DFT results

| Formula | Space group | Case | Theory | Volume [Å³ per atom] | lab value |
|---|---|---|---|---|---|
| Ta4OsFe2Ir | R-3m | -3.6% uniaxial strain along [0001] | DFT (PBE) | 15.4 | - |
| LaScTa2O8 | C2 | - | DFT (PBE) | 12.7 | - |
| GaSb (gallium antimonide) | - | uniaxial strain ε = -0.8% along [001] | PET-OMat-S (machine-learned potential) | 29.9 | - |
| ordered Cd0.25Hg0.75Se0.5Te0.5 | Pm | -3.6% isotropic strain within the (001) plane | Stillinger-Weber (force field) | 29.5 | - |
| MgLaLuGe2 | Cmmm | - | SevenNet-l3i5 (machine-learned potential) | 23.7 | - |
| SnGeTe2 | Pm | - | PET-OMat-S (machine-learned potential) | 31.3 | - |
| PtPd3SiGe3 | Pm | +1% isotropic strain within the (001) plane | PET-MAD-S 1.6 (machine-learned potential) | 16.1 | - |
| ordered Hf0.5Zr0.25Ti0.25Se2 | I-42m | - | SevenNet-0 (machine-learned potential) | 23.3 | - |
| MnP-type nickel monosilicide | Pnma | - | PET-OMAD-S (machine-learned potential) | 11.8 | volume = 12.09 Å³/atom (diffraction) |
| LuAl2GaO6 | R3 | - | DFT (r2SCAN) | 9.9 | - |
| Ba2SnPbO6 | P4/mmm | - | SevenNet-0 (machine-learned potential) | 15.6 | - |
| Zr4AlN3 | P6_3/mmc | at a pressure of 5 GPa | PET-OMAD-S (machine-learned potential) | 13.6 | - |
| GeSi2 | Cm | at 2 GPa | SevenNet-0 (machine-learned potential) | 21.0 | - |
| InGa4As5 | R3m | - | DFT (PBE) | 24.9 | - |
| GeSi2O6 | C222 | uniaxial strain ε = +1% along [010] | DFT (PBE) | 15.2 | - |
| Cd4ZnSe4Te | R3m | - | DFT (PBE) | 29.8 | - |
| Hf2Zr2CN3 | R-3m | - | PET-MAD-S 1.6 (machine-learned potential) | 12.1 | - |
| rutile (titanium dioxide) | - | - | MACE-MPA-0 (machine-learned potential) | 10.7 | volume = 10.41 Å³/atom (diffraction) |
| InGa2As3 | C222_1 | - | GFN1-xTB (tight binding) | 24.2 | - |
| NaInF4 | R-3m | - | DFT (LDA) | 12.0 | - |
| ordered Ga0.5Al0.5Sb | P3m1 | - | DFT (PBE) | 30.1 | - |
| SrVP2 | Cmce | - | DFT (PBEsol) | 21.6 | - |
| La4CuGaO8 | C2/m | - | DFT (PBEsol) | 13.8 | - |
| HfSnO4 | Cmmm | - | PW91 | 12.7 | - |
| antiperovskite Sc3InC | Pm-3m | - | MACE-MPA-0 (machine-learned potential) | 18.7 | - |
| PbSnSe2 | R-3m | at 4 GPa | DFT (PBE) | 27.3 | - |
| L10 NiPd | P4/mmm | - | DFT (PBEsol) | 12.7 | - |
| CoNi3GeSi3 | Pm | +1.2% biaxial strain in the (001) plane | DFT (LDA) | 11.9 | - |
| ordered AgCl0.5Br0.5 | P3m1 | - | DFT (LDA) | 25.4 | - |
| ordered Ba0.5Sr0.5ZrO3 | P4/mmm | +1.5% isotropic strain within the (001) plane | rigid-ion Morse (force field) | 14.9 | - |
| HfGeO4 (hafnium germanate) | P-4m2 | - | DFT (r2SCAN) | 10.5 | HfGeO4 (I41/a): volume = 10.34 Å³/atom (diffraction) |
| GaAl2PAs2 | P3m1 | -1.2% biaxial strain in the (0001) plane | PET-MAD-S 1.6 (machine-learned potential) | 21.6 | - |